Calculated properties

Formula & Space group & Case & experiment & Theory & Remark & Result \\
\hline
Sc2In2GaN5 & Cm & - & - & PET-OMat-S+D3(BJ) (machine-learned potential) & - & shear modulus (Hill average) 105.2 GPa; Young's modulus (Hill average) 265.1 GPa; Poisson's ratio (Hill average) 0.261; longitudinal speed of sound in a polycrystal 7.004 km/s; transverse speed of sound in a polycrystal 3.985 km/s; elastic Debye temperature 584.0 K \\
ZnHgPI & Pmm2 & (001) plane strained biaxially by +2%, remaining dimensions unchanged & - & HSE06@PBE & - & calculated band gap 2.00 eV \\
ZnHgSeTe & R3m & uniaxial strain ∥ [0001]: -1% & - & PBE0 & - & calculated smallest direct gap 1.120 eV \\
AlB2-type YB2 & P6/mmm & - & volume 12.12 Å³/atom (diffraction) & rSCAN & - & volume 12.1 Å³/atom \\
Ti$_{4}$CP$_{2}$ & P$\bar{6}$2m & - & - & DFT (PBEsol) & - & density of states within about 0.4 eV of the Fermi level 0.617 states/eV per atom \\
TiSiO$_{4}$ & P6$_{3}$mc & - & - & DFT (PBEsol) & without LO-TO splitting & highest zone-center phonon 1130 cm-1 \\
NbTi$_{2}$Zr$_{2}$N$_{5}$ & Immm & - & - & DFT (PBEsol) & - & volume 10.6 Å³/atom \\
InAu & Pm$\bar{3}$m & - & - & DFT (PBE) & - & density of states within about 0.2 eV of the Fermi level 0.434 states/eV per atom; mean Fermi velocity 10.76 10⁵ m/s; elastic constant C11 63.85 GPa; elastic constant C12 63.10 GPa; elastic constant C44 -10.45 GPa \\
pyrite FeS$_{2}$ & - & - & - & PET-OMat-S (machine-learned potential) & - & lowest optical phonon at the zone centre (negative if imaginary) 195.1 cm⁻¹ \\
pyrite PdSe$_{2}$ & - & - & - & DFT (PBE) & - & density of states within about 0.4 eV of the Fermi level 0.581 states/eV per atom \\
PbTi$_{2}$Ba$_{3}$O$_{9}$ & Cmmm & - & - & MACE-MPA-0 (machine-learned potential) & without LO-TO splitting & highest zone-center phonon 687 cm-1 \\
Cr3TaCN3 & P3m1 & - & - & SCAN & doubtful: it includes the strain energy of another functional's geometry & formation energy -0.50 eV/atom \\